Calculated properties

| formula | symmetry | system | expt. | method | remark | result |
|---|---|---|---|---|---|---|
| rhombohedral AgAl | R$\bar{3}$m, rhombohedral | (11$\bar{2}$0) slab, d$_{slab}$ = 10.4 Å | - | DFT (PBE) | - | density of states within about 0.2 eV of the Fermi level 0.386 states/eV per atom |
| trigonal ordered Sn$_{0.25}$Si$_{0.25}$Ge$_{0.5}$ | P3m1, trigonal | (11$\bar{2}$0) slab, film thickness: 4.1 Å, termination: H | - | DFT-LDA | doubtful: it includes the strain energy of another functional's geometry | surface energy relative to the bulk and H2 molecules 0.097 J/m² |
| CuAl2-type Ta$_2$Ni | - | (101) slab, d$_{slab}$ = 5.7 Å | - | DFT (PBE) | - | surface energy 2.71 J/m2 |
| tetragonal HfVNiSi$_2$ | I$\bar{4}$m2, tetragonal | - | - | MACE-MPA-0 (machine-learned potential) | - | volume 14.6 Å³/atom |
| triclinic VTaNbC$_3$ | P$\bar{1}$, triclinic | neutral Ta vacancy defect, 24-atom simulation cell | - | DFT (r2SCAN) | - | density of states within about 0.4 eV of the Fermi level 0.333 states/eV per atom |
| rock-salt RbCl | Fm-3m | (001) surface, 13.4 Å film | - | DFT (PBE) | - | surface energy 0.10 J/m2 |
| InTe | R3m | - | InTe (tetragonal TlSe-type, I4/mcm): band gap 0.4 eV (77 K, scanning tunnelling spectroscopy) | revPBE+D3(BJ) | - | calculated band gap 0.30 eV |
| monoclinic Na$_4$ZrCO$_6$ | C2, monoclinic | (100) slab, d$_{slab}$ = 14.0 Å | - | PET-MAD-S 1.6 (machine-learned potential) | - | surface energy 0.57 J/m2 |
| t-tellurium | - | neutral single vacancy, 27-atom simulation cell | - | r²SCAN+D3(BJ) | - | mean outward shift of the defect site's first shell of neighbours -0.344 Å; largest shift of a host atom 0.375 Å |
| orthorhombic TiSi (titanium monosilicide) | Cmmm, orthorhombic | (100) slab, d$_{slab}$ = 5.4 Å | - | r²SCAN+rVV10 | - | work function 4.01 eV |
| cubic TiH (titanium monohydride) | Fm$\bar{3}$m, cubic | Fe at the Ti position, 1 out of 16 | - | DFT (r2SCAN) | - | lattice constant a 4.155 Å; mean distance from the doped site to its 6 nearest neighbours 2.140 Å; change in volume per atom -1.755 % |
| GeSi2O6 | C2 | Al substituting for Si, 25% Al | - | PBE+D3(BJ) | - | calculated widest gap near the Fermi level 4.125 eV; calculated gap between filled and empty levels 0.000 eV |